Al<sub>5</sub>CoNiPt<sub>2</sub>Ru (space group No. 38) | GGA-PBE | magnetization M 0.12 Bohr magnetons per atom
rock-salt cerium monotelluride | GGA-PBEsol | magnetization M 0.44 Bohr magnetons per atom
Co<sub>3</sub>Cu (space group No. 12) | GGA-PBE | magnetization M 1.17 Bohr magnetons per atom
manganese phosphide, film with its surfaces parallel to the (001) planes, about 9 Å thick, with B for the outermost P | GGA-PBE | magnetization M 0.72 Bohr magnetons per atom
manganese aluminum germanide, film with its surfaces parallel to the (100) planes, about 8 Å thick | RPBE | magnetization M 0.90 Bohr magnetons per atom
sodium iron arsenide, film with its surfaces parallel to the (100) planes, about 8 Å thick (on the ordered crystal's own axes) | GGA-PBE | magnetization M 0.42 Bohr magnetons per atom
D019 Co<sub>3</sub>Mo (10-10) surface (space group No. 194), 8.8 Å film | r2SCAN+rVV10 (remark: doubtful) | magnetization M 0.65 Bohr magnetons per atom
NbO<sub>4</sub>Ti (100) surface (space group No. 119), 7.8 Å film | revPBE | magnetization M 0.00 Bohr magnetons per atom
tantalum hemicarbide, film with its surfaces parallel to the (10-10) planes, about 8 Å thick, with V for the outermost Ta | r2SCAN meta-GGA | magnetization M 0.43 Bohr magnetons per atom
VCrF6 (space group R-3) | HSE06 hybrid DFT | magnetization M 0.62 Bohr magnetons per atom
O3-type sodium chromium disulfide (11-20) surface (space group No. 166), 7.1 Å film | GGA-PBE | magnetization M 0.75 Bohr magnetons per atom
CrN<sub>5</sub>Zr<sub>4</sub> (010) surface (space group No. 71), 9.0 Å film | GGA-PBEsol | magnetization M 0.27 Bohr magnetons per atom
CdSi<sub>6</sub>Ti<sub>5</sub>Y<sub>3</sub> (space group No. 157) | r2SCAN meta-GGA | magnetization M 0.36 Bohr magnetons per atom
cobalt disilicide, film with its surfaces parallel to the (110) planes, about 11 Å thick, with Cu for the outermost Si | WC | magnetization M 0.06 Bohr magnetons per atom
CoCuNi (space group No. 156) | GGA-PBEsol | magnetization M 0.73 Bohr magnetons per atom
CeGe₂Mn₂(100) surface (space group #139), 7.9 Å film | GGA-PBEsol (remark: doubtful) | magnetization M 0.76 Bohr magnetons per atom
FeNi (010) surface (space group No. 65), 5.4 Å film | GGA-PBE | magnetization M 1.79 Bohr magnetons per atom
iron selenide, film with its surfaces parallel to the (10-10) planes, about 10 Å thick | DFT-LDA | magnetization M 1.02 Bohr magnetons per atom
CoPdNi (space group P3m1), (11-20) surface, 6.5 Å film | GGA-PBEsol | magnetization M 0.99 Bohr magnetons per atom
beta-cobalt | GGA-PBE | magnetization M 1.61 Bohr magnetons per atom [expt.: saturation moment per atom 1.7 μB (fcc, bulk phase value)]
B<sub>2</sub>FeNi (space group No. 38) | GGA-PBEsol | magnetization M 0.23 Bohr magnetons per atom
Ni<sub>3</sub>Pd (space group No. 59) | DFT-LDA | magnetization M 0.56 Bohr magnetons per atom [expt.: Ni0.75Pd0.25 (alloy, Fm-3m): saturation moment per atom 0.59 μB]
AlBiV (0001) surface (space group No. 151), 4.8 Å film | GGA-PBE | magnetization M 0.06 Bohr magnetons per atom
PbO-type iron telluride | rev-vdW-DF2 | magnetization M 0.98 Bohr magnetons per atom
half-Heusler MnNiSb (110) surface, 8.2 Å film | r2SCAN meta-GGA | magnetization M 1.34 Bohr magnetons per atom
CuFeMgMo (110) surface (space group No. 99), 7.5 Å film | GGA-PBEsol | magnetization M 0.64 Bohr magnetons per atom
Pt<sub>2</sub>Se<sub>6</sub>V (space group No. 12), two-dimensional crystal, 1 layer | PBE+D3(BJ) (remark: doubtful: the cell's symmetry or starting geometry may have kept it from a lower structure) | magnetization M 0.12 Bohr magnetons per atom
fct CoPt (110) surface, 7.5 Å film | GGA-PBEsol | magnetization M 1.15 Bohr magnetons per atom
CdMnBr2Cl2, sheet | GGA-PBEsol | magnetization M 0.83 Bohr magnetons per atom
Nb<sub>2</sub>O<sub>8</sub>SnV (space group No. 44) | r2SCAN meta-GGA | magnetization M 0.23 Bohr magnetons per atom
L10 NiPd | r2SCAN meta-GGA | magnetization M 0.60 Bohr magnetons per atom
CoHfNiSi<sub>2</sub> (100) surface (space group No. 119), 5.5 Å film | GGA-PBEsol | magnetization M 0.06 Bohr magnetons per atom